DFT results

[GGA-PBE] Sr2ZrNbO6 in P4/mmm: near-Fermi-level density of states (DOS, window half-width ≈ 0.2 eV) = 0.215 states/eV per atom, arithmetic mean of the Voigt and Reuss shear moduli = 82.00 GPa, Young's modulus (Voigt–Reuss–Hill average) = 210.5 GPa, C11 = 322.5 GPa, C12 = 79.70 GPa, C13 = 84.44 GPa
[GGA-PBEsol] ordered Nb0.5Ta0.5N in P-6m2, using the HfTaN2 cell parameters: near-Fermi-level density of states (DOS, window half-width ≈ 0.2 eV) = 0.206 states/eV per atom, ⟨vF⟩ = 4.851 10⁵ m/s
[DFT-LDA] purple plague (AuAl2) in Fm-3m, on the lattice of AuGa2: near-Fermi-level density of states (DOS, window half-width ≈ 0.2 eV) = 0.304 states/eV per atom, ⟨vF⟩ = 11.04 10⁵ m/s, arithmetic mean of the Voigt and Reuss shear moduli = 42.87 GPa, Young's modulus (Voigt–Reuss–Hill average) = 112.8 GPa, C11 = 143.4 GPa, C12 = 80.83 GPa
[optB86b-vdW] Mo2SeTe3, sheet, +1.5% biaxial strain in its plane: near-Fermi-level density of states (DOS, window half-width ≈ 0.2 eV) = 0.318 states/eV per atom
[GGA-PBEsol] cobalt (Co) in Fm-3m: near-Fermi-level density of states (DOS, window half-width ≈ 0.2 eV) = 1.140 states/eV per atom, ⟨vF⟩ = 3.758 10⁵ m/s, spin polarisation near the Fermi level = -73.03 %, arithmetic mean of the Voigt and Reuss shear moduli = 116.9 GPa, Young's modulus (Voigt–Reuss–Hill average) = 302.2 GPa, C11 = 333.9 GPa [expt.: Young's modulus 199.7 GPa (β (fcc), 298 K), C11 225 GPa (298 K); Co (P63/mmc): shear modulus 75 GPa]
[r²SCAN] LiZnH2 in P4/mmm: near-Fermi-level density of states (DOS, window half-width ≈ 0.2 eV) = 0.145 states/eV per atom
[GGA-PBEsol] MgSc7 in P-6m2, +1.2% (0001) biaxial strain: near-Fermi-level density of states (DOS, window half-width ≈ 0.2 eV) = 1.882 states/eV per atom
[GGA-PBEsol] Au3CuSn4 in P2/m: near-Fermi-level density of states (DOS, window half-width ≈ 0.2 eV) = 0.340 states/eV per atom
[LDA (VWN)] NiAu2Sn in F-43m: near-Fermi-level density of states (DOS, window half-width ≈ 0.2 eV) = 0.555 states/eV per atom, ⟨vF⟩ = 6.079 10⁵ m/s
[WC] Fe6PtNi in P4/mmm: near-Fermi-level density of states (DOS, window half-width ≈ 0.2 eV) = 1.030 states/eV per atom, spin polarisation near the Fermi level = -52.78 %, largest local magnetic moment (spin contribution) = 2.671 μ_B
[SCAN] ZnCNi3 in Pm-3m, +3% (001) biaxial strain: near-Fermi-level density of states (DOS, window half-width ≈ 0.2 eV) = 0.771 states/eV per atom, strain energy = 22.39 meV atom⁻¹, average in-plane stress (tensile positive) = 11.14 GPa
[r²SCAN] palladium silicide (Pd2Si) in P-62m, -1.2% [1-100] uniaxial strain: near-Fermi-level density of states (DOS, window half-width ≈ 0.2 eV) = 0.205 states/eV per atom, strain energy = 0.570 meV atom⁻¹, σ (uniaxial, tension positive) = -1.156 GPa
[GGA-PBEsol] Cu2AuSn in Fm-3m: near-Fermi-level density of states (DOS, window half-width ≈ 0.2 eV) = 0.256 states/eV per atom, ⟨vF⟩ = 11.03 10⁵ m/s
[DFT-LDA] RuCo3Si4 in R3: near-Fermi-level density of states (DOS, window half-width ≈ 0.2 eV) = 0.747 states/eV per atom, largest local magnetic moment (spin contribution) = 0.000 μ_B
[RPBE] Mo2Pt2Cu in I4mm, using the Mo2Ag2Cu cell parameters: near-Fermi-level density of states (DOS, window half-width ≈ 0.2 eV) = 0.683 states/eV per atom
[r²SCAN] HfNb4N5 in I4/mmm, under 12 GPa: near-Fermi-level density of states (DOS, window half-width ≈ 0.2 eV) = 0.339 states/eV per atom
[DFT-LDA] PbCuO2 in P4/nmm, ε_biax = +1.6% in the (001) plane, all other strains zero: near-Fermi-level density of states (DOS, window half-width ≈ 0.2 eV) = 0.287 states/eV per atom, strain energy = 6.751 meV atom⁻¹, average in-plane stress (tensile positive) = 4.394 GPa
[GGA-PBEsol] V2SbTe in P-6m2, on the lattice of Cr2SbTe: near-Fermi-level density of states (DOS, window half-width ≈ 0.2 eV) = 1.092 states/eV per atom, ⟨vF⟩ = 2.001 10⁵ m/s, spin polarisation near the Fermi level = 59.22 %, largest local magnetic moment (spin contribution) = 1.587 μ_B
[LAK] PtNiGeSi in Pmn21: near-Fermi-level density of states (DOS, window half-width ≈ 0.2 eV) = 0.245 states/eV per atom
[AM05] Be2TaScSn2 in P-3m1, at 4 GPa: near-Fermi-level density of states (DOS, window half-width ≈ 0.2 eV) = 0.266 states/eV per atom
[optB86b-vdW] MnCoAsBr in P3m1, under 4 GPa: near-Fermi-level density of states (DOS, window half-width ≈ 0.2 eV) = 0.681 states/eV per atom, ⟨vF⟩ = 2.314 10⁵ m/s, spin polarisation near the Fermi level = -22.16 %, largest local magnetic moment (spin contribution) = 2.834 μ_B
[revTPSS] Zr3NbC4 in R-3m, -2% (0001) biaxial strain: near-Fermi-level density of states (DOS, window half-width ≈ 0.2 eV) = 0.266 states/eV per atom
[WC] Pd3Ni3GeSi2 in P-6, +1.6% biaxial strain in the (0001) plane: near-Fermi-level density of states (DOS, window half-width ≈ 0.2 eV) = 0.241 states/eV per atom
[revTPSS] hexagonal ZrRuAs: near-Fermi-level density of states (DOS, window half-width ≈ 0.2 eV) = 0.634 states/eV per atom